Computed values

compound  symmetry  case  theory  result  experiment
TlMgIBr₂  Pnma  -  HSE06  calculated band gap Eg 3.51 eV  -
BiBr  C2/m  -  vdW-DF-cx  atomic volume 34.3 Å³/atom  -
TiBeSi  P6₃/mmc  -  PBE  atomic volume 12.7 Å³/atom  -
ZrCo  Cmcm  no spin  r2SCAN  atomic volume 16.0 Å³/atom  ZrCo (Pm-3m): volume = 16.09 Å³/atom (diffraction)